First-principles data

1. orthorhombic B₃BeNaO₆ [C222₁]: r2SCAN cell volume per atom 11 Å³/atom; vs experiment: B3BeNaO6 (Pna21): volume = 10.85 Å³/atom (293 K, diffraction)
2. orthorhombic Ag₂Al₄BiCuO₁₂ [Immm]: r2SCAN cell volume per atom 10 Å³/atom